DFT results

MoWN2 (space group P-6m2) | DFT-r2SCAN | lattice constant a 2.861 Å | lattice constant c 17.25 Å
CoNiSi4 (space group R-3m) | DFT-r2SCAN | lattice constant a 3.767 Å | lattice constant c 18.50 Å | density 5.039 g/cm³ | mean distance to the nearest neighbour 2.290 Å | shortest distance between two atoms 2.275 Å
Zn₄S₃Se (space group Amm2), P_Se, substitution level 1/4 | DFT-PBE | lattice constant a 3.869 Å | lattice constant b 7.782 Å | lattice constant c 11.07 Å | mean distance from the doped site to its 4 nearest neighbours 2.319 Å | change in volume per atom -0.818 %
ScLiNCl (space group R3m) | DFT-PBEsol | lattice constant a 3.298 Å | lattice constant c 17.55 Å | density 3.054 g/cm³ | mean distance to the nearest neighbour 2.278 Å | mean distance from Li to its 6 nearest neighbours 2.467 Å
MgBaLi₂P₂O₈ (space group P3̄) | DFT-PBEsol | lattice constant a 5.041 Å | lattice constant c 7.060 Å
Li2PbGeS4 (space group I-42m) | DFT-r2SCAN | lattice constant a 6.516 Å | lattice constant c 7.874 Å; vs measured: a = 6.522, c = 7.76 Å (tetragonal, 173 K)
Ga₂FeS₄, 2D sheet | DFT-PBEsol | lattice constant a 3.602 Å | height between the outermost atoms 9.106 Å
MoWSe₄ (space group P6̄m2), As_Se (next to 3 W), substitution level 1/16 | PBE+D3(BJ) | lattice constant a 3.286 Å | lattice constant c 12.55 Å | mean distance from the doped site to its 3 nearest neighbours 2.530 Å | change in volume per atom -0.941 %
AlGa₃P₄ (space group P3m1) | DFT-PBEsol | lattice constant a 3.838 Å | lattice constant c 12.64 Å
rock salt PbTe, As_Te, substitution level 1/16 | DFT-r2SCAN | lattice constant a 6.494 Å | mean distance from the doped site to its 6 nearest neighbours 3.051 Å | change in volume per atom -1.986 %
ScZnInO4 (space group R3m), F substituting for O (next to 1 Sc and 3 Zn), 1 in 16 | DFT-PBEsol | lattice constant a 3.418 Å | lattice constant c 26.68 Å | mean distance from the doped site to its 4 nearest neighbours 2.250 Å | change in volume per atom 1.988 %
TiHfPb₂O₆ (space group Pmm2), F_O (next to 1 Hf), F doping level: 8.33% | DFT-PBE | lattice constant a 4.060 Å | lattice constant b 8.132 Å | lattice constant c 4.350 Å | mean distance from the doped site to its nearest neighbour 2.123 Å
NiCoFe₂ (space group P4/mmm) | DFT-PBEsol | lattice constant a 3.563 Å | lattice constant c 3.398 Å
pyrite FeS2 (space group Pa-3) | DFT-PBEsol | lattice constant a 5.328 Å | density 5.268 g/cm³ | mean distance to the nearest neighbour 2.191 Å | shortest distance between two atoms 2.176 Å; vs measured: a = 5.417 Å (pyrite), density 5.02 g/cm³ (pyrite)
Zr₈CN₇ (space group P1̄), S_N (site 2 of 4), substitution level 1/14 | DFT-PBE | lattice constant a 3.291 Å | lattice constant b 5.701 Å | lattice constant c 10.92 Å | mean distance from the doped site to its 6 nearest neighbours 2.498 Å | change in volume per atom 2.930 %
AlGa₂As₃ (space group Cm), Zn_Ga, substitution level 1/10 | DFT-PBE | lattice constant a 7.019 Å | lattice constant b 12.22 Å | lattice constant c 4.061 Å | mean distance from the doped site to its 4 nearest neighbours 2.469 Å | change in volume per atom -0.283 %
InBNP (space group R3m), S_P, S doping level: 25% | DFT-PBE | lattice constant a 3.396 Å | lattice constant c 17.26 Å | mean distance from the doped site to its 3 nearest neighbours 2.176 Å | change in volume per atom 1.845 %
Zn₃SSeTe (space group P3m1) | DFT-PBE | lattice constant a 4.094 Å | lattice constant c 20.13 Å
rock salt ZnO, Al_Zn, substitution level 1/16 | DFT-PBE | lattice constant a 4.343 Å | mean distance from the doped site to its 6 nearest neighbours 1.981 Å | change in volume per atom 0.365 %
Sc₂YN₃ (space group I4/mmm) | DFT-PBEsol | lattice constant a 3.274 Å | lattice constant c 13.79 Å
GaAl3B2N6 (space group Cm), Sn substituting for Al (site 3 of 3), 1 in 9 | DFT-PBEsol | lattice constant a 10.92 Å | lattice constant b 2.944 Å | lattice constant c 7.130 Å | mean distance from the doped site to its 4 nearest neighbours 2.096 Å | change in volume per atom 3.093 %
Al4Hf2C5 (space group R-3m) | DFT-PBEsol | lattice constant a 3.309 Å | lattice constant c 40.67 Å
VSiC₂ (space group P3m1), Ga_Si (site 2 of 2), substitution level 1/8 | DFT-r2SCAN | lattice constant a 3.138 Å | lattice constant c 10.32 Å | mean distance from the doped site to its 4 nearest neighbours 2.013 Å | change in volume per atom 1.036 %
In₃PAsSb (space group Imm2) | DFT-r2SCAN | lattice constant a 4.380 Å | lattice constant b 4.381 Å | lattice constant c 18.53 Å
FeTl₂GeTe₄ (space group I4̄2m) | DFT-PBEsol | lattice constant a 8.249 Å | lattice constant c 6.876 Å | density 7.436 g/cm³ | mean distance to the nearest neighbour 2.800 Å | shortest distance between two atoms 2.571 Å
W₂S₂SeTe (space group P3m1) | r2SCAN+D3(BJ) | lattice constant a 3.287 Å | lattice constant c 13.02 Å
MoTaCN (space group P6̄m2) | DFT-r2SCAN | lattice constant a 2.942 Å | lattice constant c 11.48 Å
Sn₂S₃Se (space group P3m1), P_Se, substitution level 1/4 | r2SCAN+D3(BJ) | lattice constant a 3.671 Å | lattice constant c 12.16 Å | mean distance from the doped site to its 3 nearest neighbours 2.610 Å | change in volume per atom -0.700 %
CuAl (space group P4/mmm) | DFT-PBEsol | lattice constant a 2.835 Å | lattice constant c 3.236 Å | density 5.778 g/cm³ | mean distance to the nearest neighbour 2.576 Å | shortest distance between two atoms 2.576 Å; vs measured: CuAl (η, C2/m): density 5.31 g/cm³
In₃La (space group Pm3̄m) | DFT-PBE | lattice constant a 4.801 Å | density 7.251 g/cm³ | mean distance to the nearest neighbour 3.395 Å | shortest distance between two atoms 3.395 Å; vs measured: a = 4.739 Å
MoP (space group P-6m2) | DFT-PBE | lattice constant a 3.241 Å | lattice constant c 3.194 Å | density 7.252 g/cm³ | mean distance to the nearest neighbour 2.460 Å | shortest distance between two atoms 2.460 Å; vs measured: a = 3.23, c = 3.207 Å (WC type, hexagonal), density 7.34 g/cm³
RuMoSr₂Ba₂O₈ (space group C2), Ca_Sr (site 1 of 2), substitution level 1/6 | DFT-PBE | lattice constant a 5.584 Å | lattice constant b 13.27 Å | lattice constant c 5.589 Å | mean distance from the doped site to its 9 nearest neighbours 2.694 Å | change in volume per atom -0.465 %